When double perovskite Ba2EuSbO6 is calculated with revPBE+D3, the enthalpy of formation is -2.51 eV atom⁻¹.
Measurements on BaTiO3 (Pm-3m) find a volume of 12.86 Å³/atom (diffraction). We ran SCAN on cubic BaTiO3 and found that its cell volume per atom is 12.7 Å³ per atom.
Measurements on Y2O3 (Ia-3) find a C44 of 74.6 GPa (single crystal, 295 K, Brillouin spectroscopy). We ran revPBE on cubic Y2O3 in Ia-3 and found that its C33 is 201 GPa, its C44 is 67.5 GPa and its C66 is 67.5 GPa.
Experimentally, Cr3Ir (Pm-3n) has a = 4.685 Å (A15). When Cr3Ir in Pm-3n is calculated with vdW-DF-cx, the lattice constant a is 4.610 angstrom.
Experimentally, GdVO4 (I41/amd) has a volume of 13.86 Å³/atom (293 K, diffraction). We ran B3LYP on zircon GdVO4 and found that its cell volume per atom is 14.1 Å³ per atom.
When MgTi2O5 (Cmcm) is measured, a = 3.745, b = 9.728, c = 9.99 Å (diffraction, on the paper's own axes). When karrooite (MgTi2O5) in Cmcm is calculated with rVV10, the lattice constant a is 3.758 angstrom, the length of lattice vector b is 9.836 angstrom and the c-axis length is 10.135 angstrom.
As measured, LaAu2Ge2 (I4/mmm) has a = 4.422, c = 10.45 Å (ThCr2Si2-type tetragonal, 300 K, powder XRD). We ran HSE06 on LaAu2Ge2 in I4/mmm and found that its lattice constant a is 4.483 angstrom and its c-axis length is 10.413 angstrom.
As measured, RbCaF3 (Pm-3m) has a bulk modulus of 50.33 GPa (cubic perovskite, 298 K, adiabatic, from single-crystal elastic constants, ultrasonic pulse). We ran PBE+D3 on RbCaF3 in Pm-3m and found that its bulk modulus is 50 GPa.
When CsH2PO4 in P21/m is calculated with r2SCAN+D4, Reuss's bound, as under hydrostatic pressure, the bulk modulus is 23 GPa.
Measurements on CuCrO2 (R-3m) find a formation enthalpy of -670.8 kJ/mol (delafossite 3R, powder, 298 K, third-law analysis of literature emf data with measured heat capacity). We ran revPBE on delafossite CuCrO2 and found that its enthalpy of formation is -1.32 eV atom⁻¹.
We ran PBE+D3 on monticellite (CaMgSiO4) in Pnma and found that its calculated minimum direct band gap is 4.80 eV.
Measurements on ZnS (F-43m) find a highest zone-centre phonon of 277 cm⁻¹ (Raman scattering at room temperature). We ran BEEF-vdW on zincblende ZnS (remark: without LO-TO splitting) and found that its maximum zone-center phonon frequency (no LO-TO splitting) is 252 cm⁻¹.
Experimentally, LaIn3 (Pm-3m) has a Debye temperature of 170 K (AuCu3 type, calorimetric, specific heat). When LaIn3 in Pm-3m is calculated with BEEF-vdW, the longitudinal acoustic velocity (vL) is 3.38 km s⁻¹, the speed of sound (shear) is 1.91 km s⁻¹ and the Debye temperature is 207 K.
We ran PBEsol on W5B21 in P63/m and found that its bulk modulus is 295 GPa.
As measured, CuCl2 (C2/m) has a = 6.904, b = 3.3, c = 6.824 Å (298 K, powder X-ray diffraction, on the paper's own axes). We ran revPBE+D3 on tolbachite (CuCl2) in C2/m and found that its lattice constant a is 6.760 angstrom, its length of lattice vector b is 3.301 angstrom, its c-axis length is 6.527 angstrom and its lattice angle β is 120.72 °.
We ran r2SCAN on Rb2CO3 in P21/c and found that its atomization energy per atom is 4.82 eV atom⁻¹.